Simulation summary

Task: estimate the HSE result for LaNbO4 (Cmc2_1, orthorhombic).
Answer: computed E_g 4.4 eV
When LaNbO4 (monoclinic fergusonite, C2/c) is measured, the band gap is 4.35 eV (powder, UV-vis diffuse reflectance).

Q: What does HSE give for CrTiTe4 (C2/m, monoclinic)?
A: The computed E_g is 0.0 eV.

Q: What does r2SCAN+rVV10 give for C10H12N2NiO6S2 (P-1, triclinic)?
A: The computed E_g is 2.6 eV.

Q: What does HSE give for Au5Sb (C2/m, monoclinic)?
A: The computed E_g is 0.0 eV.

Q: What does GW (G0W0 from r2SCAN) give for Mg3HgSe4 (P-43m)?
A: The computed E_g is 2.9 eV.

Task: estimate the HSE result for C14H18N4O4S2 (P-1).
Answer: computed E_g 3.2 eV

Task: estimate the r²SCAN result for Pt2Cu3Zn (P21/m).
Answer: computed E_g 0.0 eV

Task: estimate the HSE result for Li2EuGeO2S2 (C2, monoclinic).
Answer: computed E_g 2.7 eV